Computed values

compound & space group & method & remark & result & measured \\
\hline
KCuS & Cmcm, No. 63 & hybrid DFT (HSE06) & - & density 3.390 g/cm³; mean distance to the nearest neighbour 2.646 Å; mean distance from S to its 3 nearest neighbours 2.313 Å & - \\
WTaAl2 & Cmmm, No. 65 & DFT (r2SCAN) & - & density 10.95 g/cm³; mean distance to the nearest neighbour 2.763 Å; lattice constant a 5.528 Å; lattice constant b 8.318 Å; lattice constant c 2.763 Å; mean distance from the W site to its 12 nearest neighbours 2.823 Å & - \\
In4BAs4Sb & R3m, No. 160 & DFT (r2SCAN) & - & density 5.499 g/cm³; mean distance to the nearest neighbour 2.502 Å; lattice constant a 4.226 Å; lattice constant c 52.23 Å; mean distance from the B site to its 4 nearest neighbours 2.396 Å & - \\
CaBr4 & P-1, No. 2 & DFT (r2SCAN) & - & density 3.740 g/cm³; mean distance to the nearest neighbour 2.699 Å; lattice constant a 5.633 Å; lattice constant b 7.916 Å; lattice constant c 8.169 Å; mean distance from Br to its nearest neighbour 2.643 Å & - \\
GaInS3 & Cmc2_1, No. 36 & r2SCAN+D3(BJ) & - & density 4.185 g/cm³; mean distance to the nearest neighbour 2.326 Å; lattice constant a 3.762 Å; lattice constant b 19.23 Å; lattice constant c 6.157 Å; mean distance from Ga to its 6 nearest neighbours 2.684 Å & a = 3.811, b = 19.06, c = 6.194 Å (on the paper's own axes) \\
Mg2SnGeN4 & I-4, No. 82 & DFT (r2SCAN) & - & density 4.795 g/cm³; mean distance to the nearest neighbour 1.953 Å; lattice constant a 4.750 Å; lattice constant c 9.086 Å; mean distance from the Mg site to its 4 nearest neighbours 2.091 Å & - \\
ordered Mg0.25Zn0.75S & Pmm2, No. 25 & DFT (r2SCAN) & - & density 3.562 g/cm³; mean distance to the nearest neighbour 2.348 Å; lattice constant a 3.854 Å; lattice constant b 7.724 Å; lattice constant c 5.460 Å; mean distance from the S site to its 4 nearest neighbours 2.364 Å & - \\
NaAcTe2 & P6_3/mmc, No. 194 & DFT (r2SCAN) & - & density 5.457 g/cm³; mean distance to the nearest neighbour 3.354 Å; lattice constant a 4.742 Å; lattice constant c 15.79 Å; mean distance from the Na site to its 6 nearest neighbours 3.418 Å & - \\
Mg2Cd4ZnS7 & R3m, No. 160 & DFT (r2SCAN) & - & density 3.938 g/cm³; mean distance to the nearest neighbour 2.458 Å; lattice constant a 4.058 Å; lattice constant c 69.91 Å; mean distance from the S site to its 4 nearest neighbours 2.491 Å & - \\
AgBiO2 & P2_1/m, No. 11 & DFT (r2SCAN) & - & density 8.092 g/cm³; mean distance to the nearest neighbour 2.088 Å; lattice constant a 6.608 Å; lattice constant b 3.537 Å; lattice constant c 6.792 Å; β of the conventional cell 115.6 ° & - \\
Ca2AuZn3 & R-3m & DFT (r2SCAN) & - & density 6.633 g/cm³; mean distance to the nearest neighbour 2.893 Å; lattice constant a 5.448 Å; lattice constant c 13.83 Å; mean distance from the Au site to its 6 nearest neighbours 2.790 Å & - \\
CdO (cadmium monoxide) & P6_3mc, No. 186 & DFT (r2SCAN) & - & density 6.537 g/cm³; mean distance to the nearest neighbour 2.195 Å; lattice constant a 3.594 Å; lattice constant c 29.15 Å; mean distance from the Cd site to its 4 nearest neighbours 2.196 Å & CdO (cubic, Fm-3m): density = 8150 kg/m³ (298 K) \\
K5ClI4 & Immm & DFT (r2SCAN) & - & density 2.928 g/cm³; mean distance to the nearest neighbour 3.409 Å; lattice constant a 4.875 Å; lattice constant b 6.979 Å; lattice constant c 24.62 Å; mean distance from the K site to its 6 nearest neighbours 3.477 Å & - \\
TiSiO4 (titanium orthosilicate) & Cmmm, No. 65 & DFT (r2SCAN) & - & density 4.249 g/cm³; mean distance to the nearest neighbour 1.822 Å; lattice constant a 6.223 Å; lattice constant b 6.292 Å; lattice constant c 2.794 Å; mean distance from the Ti site to its 6 nearest neighbours 1.943 Å & - \\
ZrTe2 (zirconium(IV) telluride) & R-3m, No. 166 & r2SCAN+D3(BJ) & - & density 5.999 g/cm³; mean distance to the nearest neighbour 2.904 Å; lattice constant a 3.986 Å; lattice constant c 20.91 Å; mean distance from the Zr site to its 6 nearest neighbours 2.904 Å & ZrTe2 (P-3m1): density = 6.38 g/cm³ \\
ZrCu2SiGe & Cmcm & DFT (r2SCAN) & - & density 7.149 g/cm³; mean distance to the nearest neighbour 2.447 Å; lattice constant a 5.360 Å; lattice constant b 10.35 Å; lattice constant c 5.345 Å; mean distance from Si to its 5 nearest neighbours 2.332 Å & - \\
Ba2SrNSb & P4/mmm & DFT (r2SCAN) & - & density 5.216 g/cm³; mean distance to the nearest neighbour 2.909 Å; lattice constant a 5.497 Å; lattice constant c 5.247 Å; mean distance from the Sb site to its 12 nearest neighbours 3.829 Å & - \\
CaNi2Sn2O7 & I4/mmm, No. 139 & hybrid DFT (HSE06) & not the ground state & density 5.976 g/cm³; mean distance to the nearest neighbour 2.095 Å; lattice constant a 4.096 Å; lattice constant c 16.79 Å; mean distance from the Ca site to its 12 nearest neighbours 2.872 Å & - \\
Cs2Rb2IBr3 & Cm & DFT (r2SCAN) & - & density 3.529 g/cm³; mean distance to the nearest neighbour 3.552 Å; lattice constant a 19.72 Å; lattice constant b 4.951 Å; lattice constant c 8.597 Å; β of the conventional cell 115.7 ° & - \\
NiPtBr6 & R-3, No. 148 & DFT (r2SCAN) & not the ground state & density 6.112 g/cm³; mean distance to the nearest neighbour 2.514 Å; lattice constant a 6.334 Å; lattice constant c 17.20 Å; mean distance from the Br site to its 2 nearest neighbours 2.531 Å & - \\
Y3SiC & Pm-3m, No. 221 & DFT (PBEsol) & - & density 4.760 g/cm³; mean distance to the nearest neighbour 2.571 Å; lattice constant a 4.748 Å; mean distance from the Y site to its 2 nearest neighbours 2.374 Å & - \\
CsRbLi2Mg2O4 & Cm, No. 8 & DFT (r2SCAN) & - & density 3.911 g/cm³; mean distance to the nearest neighbour 2.177 Å; lattice constant a 10.90 Å; lattice constant b 3.441 Å; lattice constant c 8.671 Å; β of the conventional cell 115.8 ° & - \\
CaAl2C2 & P-3m1, No. 164 & DFT (r2SCAN) & - & density 3.022 g/cm³; mean distance to the nearest neighbour 2.182 Å; lattice constant a 3.461 Å; lattice constant c 6.256 Å; mean distance from the Ca site to its 18 nearest neighbours 3.065 Å & - \\
HgZn3Se3Te & P3m1, No. 156 & DFT (r2SCAN) & - & density 6.154 g/cm³; mean distance to the nearest neighbour 2.515 Å; lattice constant a 4.138 Å; lattice constant c 13.85 Å; mean distance from the Hg site to its 4 nearest neighbours 2.729 Å & - \\